Simulation summary

Task: estimate the PBEsol result for Ga4P3N in P-43m.
Answer: average volume per atom 17.6 A^3/atom

Q: What does HSE06@PBE give for HfGeO₄ in I4̄m2?
A: The calculated band-gap energy is 4.35 eV.

Task: estimate the PBE result for TaNbCN in P3m1.
Answer: mean density of states in a window of roughly ±0.4 eV centred on E_F 0.555 states/eV per atom

Experiment gives bulk NiAs (niccolite, P63/mmc) a band gap of 0 eV (metallic, no gap).
Q: What does revPBE give for the (112̄0) facet of nickeline (NiAs) (5.5 Å thick film)?
A: The calculated band-gap energy is 0.00 eV.

Task: estimate the PW91 result for the (010) facet of MgZn₃O₄ in Amm2 (7.9 Å thick film).
Answer: ionisation energy 5.90 eV

Task: estimate the PBE result for Cr₂AlAs in P2₁ (remark: doubtful).
Answer: calculated band-gap energy 0.00 eV

Q: What does MACE-MPA-0 (machine-learned potential) give for Ta₄Nb₂CN₂ in P1?
A: The v_t (polycrystal) is 2.896 km s⁻¹ and the θ_D from elastic constants is 403.1 K.

Q: What does HSE06@PBE give for a sheet of HfPt2SSe5 in Cm (1 layer)?
A: The calculated E_g (direct) is 1.730 eV.

Q: What does SevenNet-0 (machine-learned potential) give for the (0001) facet of NbMo₂ in P3̄m1 (5.6 Å thick film)?
A: The surface formation energy is 2.98 J/m2.

Task: estimate the PBEsol result for the (001) facet of CsSi in Cmcm (7.8 Å thick film).
Answer: E_vac − E_CBM 2.07 eV

Measurements on SiO2 (phase not stated) find an electron affinity of 0.9 eV.
Task: estimate the SCAN result for the (010) facet of SiO₂ in Pna2₁ (14.2 Å thick film).
Answer: E_vac − E_CBM 4.29 eV

Task: estimate the LDA result for the (110) surface of NaC in I41/acd (11.9 Å film) (remark: doubtful: it includes the strain energy of another functional's geometry).
Answer: surface formation energy 0.58 J/m2

Q: What does r2SCAN give for gallium incorporated on the germanium sublattice (Ga_Ge) (next to 3 S) in Ge₂SSe in Pmn2₁ (1/16 substitution) (remark: doubtful: it includes the strain energy of another functional's geometry)?
A: The ΔE_sub is 0.03 eV.

Q: What does PBE give for neutral interstitial nitrogen (Nᵢ) in LaIn₂N₃ in P3̄m1 (24-atom supercell, elemental reference states) (remark: doubtful: it includes the strain energy of another functional's geometry)?
A: The formation energy is 2.82 eV.

Task: estimate the WC result for the (112̄0) facet of AuAg in R3̄m (5.8 Å thick film) (remark: doubtful: it includes the strain energy of another functional's geometry).
Answer: surface formation energy 1.16 J/m2

Q: What does PBE give for GeSiN₂O in Cc?
A: The average nearest-neighbor distance around Ge (CN = 4) is 1.829 Å.

Task: estimate the PBE+D3(BJ) result for the (100) facet of orthorhombic LiGaS₂ (16.4 Å thick film).
Answer: ionisation energy 6.09 eV

Task: estimate the LDA result for a 2D slab of PtS₂ in P3̄m1 (layer count 1).
Answer: calculated E_g (direct) 1.904 eV

Task: estimate the PW91 result for CrMnO4 in Cmmm.
Answer: mean density of states in a window of roughly ±0.4 eV centred on E_F 0.330 states/eV per atom, degree of spin polarisation around E_F -66.77 % and maximum site-projected spin moment 2.459 Bohr magnetons

Task: estimate the PBE result for KRb₂Bi in F4̄3m (remark: doubtful: the gap is so narrow that the bands may be inverted).
Answer: average electron effective mass 0.04 m_e

Q: What does PBEsol give for the (11-20) surface of CdAs2O6 in P-31m (9.8 Å film)?
A: The ionisation energy is 7.67 eV.

Q: What does PBEsol give for the (100) facet of Cu3Ti-type Cu₃Sn (8.5 Å thick film)?
A: The average nearest-neighbor distance is 2.601 Å, the slab thickness between the outermost nuclei is 6.794 Å and the shortest interatomic distance is 2.557 Å.

Task: estimate the BLYP result for IrNiCuAl3 in P4mm (remark: doubtful: it includes the strain energy of another functional's geometry).
Answer: formation enthalpy -0.59 eV per atom

Task: estimate the PBE result for a 2D slab of Sc₃Sb₂AsSe₃Te₆ (remark: doubtful).
Answer: E_vac − E_CBM 5.05 eV

Task: estimate the LDA result for the (11-20) surface of CoPd in R-3m (6.7 Å film) (remark: doubtful: it includes the strain energy of another functional's geometry).
Answer: surface formation energy 2.46 J/m2

Task: estimate the revPBE+D3(BJ) result for neutral antisite aluminum on the antimony sublattice (Al_Sb) (site 6 of 6) in Ga₃Al₅Sb₈ in Cm (32-atom supercell, elemental reference states) (remark: doubtful: it includes the strain energy of another functional's geometry).
Answer: formation energy 1.90 eV

Experiment gives BP (F-43m) a smallest direct gap of 4.25 eV (film, photo- and electroreflectance).
Q: What does PBE give for the (112̄0) facet of wurtzite BP (4.8 Å thick film)?
A: The calculated E_g (direct) is 0.725 eV.

Q: What does PBE give for a neutral oxygen vacancy (V_O) (site 4 of 4) in GeSi₃O₈ in P2/m (cell size N_atoms = 48)?
A: The calculated maximum bandgap in the neighbourhood of the Fermi energy is 2.623 eV and the calculated E_gap (HOMO-LUMO) is 2.623 eV.

Q: What does PBE give for As substituting for Si (next to 3 C) in CSi3 in R3m (1 in 21)?
A: The ΔE_sub is 1.03 eV.

Q: What does PBE give for the (111) facet of NiSi₂ in Fm3̄m (15.6 Å thick film)?
A: The mean density of states in a window of roughly ±0.2 eV centred on E_F is 0.316 states/eV per atom.

Task: estimate the HSE06@PBE result for a 2D slab of In₅GaSe₆ in Cm (layer count 1) (remark: doubtful).
Answer: E_vac − E_CBM 4.02 eV

Task: estimate the PBE result for the (001) facet of Sr₂PdO₃ in Immm (6.4 Å thick film) (remark: doubtful: it includes the strain energy of another functional's geometry).
Answer: surface formation energy 0.60 J/m2